First-principles data

LAK predicts that ThBi<sub>2</sub> (P4/nmm) has a calculated VBM–CBM gap of 0.00 eV.

MACE-MPA-0 (machine-learned potential) gives fluorite-type CoSi2 (Fm-3m) (+3% uniaxial strain along [110]) (remark: without LO-TO splitting) a highest optical phonon frequency at Γ of 335 1/cm.

PBEsol predicts that Na6GeS (P-6m2) (at 1 GPa) has a lattice constant a of 5.014 Å, a lattice constant c of 8.849 Å, a ρ of 2.091 g/cc, an average nearest-neighbor distance of 2.886 Å, a shortest center-to-vertex distance in the Na coordination polyhedron of 2.839 Å and a distance from Na to its farthest first-shell neighbor of 3.301 Å.

PBE gives TaLiS<sub>2</sub> (P6<sub>3</sub>/mmc) a formation enthalpy of -1.06 eV per atom.

PBEsol gives Mg<sub>3</sub>S<sub>2</sub>Se (R3) an effective mass of electrons of 0.23 mₑ.

LDA gives Zr<sub>4</sub>Si<sub>5</sub>P<sub>3</sub> (Pm) a volume of 16.3 A^3/atom.

rigid-ion Morse (force field) predicts that SnGeSi4O12 (C2) (+2% biaxial strain in the (001) plane, other dimensions held) has an E<sub>strain</sub> of 2.695 meV atom⁻¹ and an average in-plane stress (tensile positive) of 1.446 GPa.

RPBE predicts that Sc<sub>2</sub>O<sub>2</sub>Se (I4/mmm) has a formation enthalpy of -2.71 eV per atom.

LDA gives a sheet of ZrNCl (+1.5% uniaxial strain in its plane, at right angles to a shortest lattice vector) an E<sub>strain</sub> of 1.729 meV atom⁻¹ and a uniaxial stress (tension positive) of 2.003 N/m.

PBE predicts that B2 CdAu (Pm-3m) has a volume of 19.5 A^3/atom. As measured, CdAu (Pm-3m) has a volume of 18.30 Å³/atom (diffraction).

optB88-vdW gives NbN (Fm-3m) (at 5 GPa) (remark: doubtful) a DOS near E<sub>F</sub> (about ±0.2 eV) of 0.459 states/eV per atom.

PBEsol gives MgCd<sub>3</sub>ZnTe<sub>5</sub> (Cm) (-2% biaxial strain in the (001) plane) a volume of 32.1 A^3/atom.

PBEsol gives a 2D sheet of VSeTe (+3% uniaxial strain in its plane, at right angles to a shortest lattice vector) a calculated VBM–CBM gap of 0.00 eV.

PBE gives HfVO<sub>4</sub> (I-4m2) (-2% biaxial strain in the (001) plane) a lattice constant a of 3.797 Å, a lattice constant c of 10.36 Å, a ρ of 6.525 g/cc, an average nearest-neighbor distance of 1.959 Å, a shortest center-to-vertex distance in the O coordination polyhedron of 1.938 Å and a distance from O to its farthest first-shell neighbor of 2.199 Å.

PBEsol gives TiSiC2 (P3m1) (remark: doubtful) a static dielectric constant of 22.8.

PBEsol gives Fe<sub>5</sub>Co<sub>4</sub>Pt (P4/mmm) (remark: doubtful) a DOS near E<sub>F</sub> (about ±0.2 eV) of 0.755 states/eV per atom.